Within PBEsol, rhombohedral MgPbSSe (space group #160) (+2.4% uniaxial strain along [0001], other dimensions held) (remark: without LO-TO splitting) is found to have a highest zone-center phonon of 225 cm⁻¹. Within MACE-MPA-0 (machine-learned potential), tetragonal HfNbC$_2$ (space group #123) is found to have an elastic constant C44 of 169.3 GPa, a Poisson's ratio (Hill average) of 0.231, a longitudinal speed of sound in a polycrystal of 7.418 km/s, a transverse speed of sound in a polycrystal of 4.386 km/s and an elastic Debye temperature of 632.3 K. Within EAM (force field), monoclinic FePt$_2$Ni (space group #10) is found to have a bulk modulus of 209 GPa. hexagonal TiMoS$_2$Te$_2$ (space group #187) (on the lattice of HfMoS2Te2) was studied in rev-vdW-DF2, where its magnetic moment equals 0.03 μB per atom. Within PBEsol, tetragonal CoAu$_6$Al (space group #123) (remark: not the ground state) is found to have a volume of 16.0 Å³ per atom. Within MACE-MPA-0+D3(BJ) (machine-learned potential), tetragonal P$_3$Cl$_{14}$Br (space group #87) is found to have a formation energy of -0.83 eV per atom. tetragonal LaAu$_2$ZnSb (space group #129) was studied in mBEEF (remark: doubtful), where its density of states within about 0.2 eV of the Fermi level equals 0.336 states/eV per atom. Within SCAN, cubic FeCo$_2$Ga (space group #225) (remark: doubtful: it includes the strain energy of another functional's geometry) is found to have a formation energy of -0.32 eV per atom. Experiment gives it a formation enthalpy of -0.2674 eV/atom (powder, 298 K, high-temperature direct synthesis calorimetry).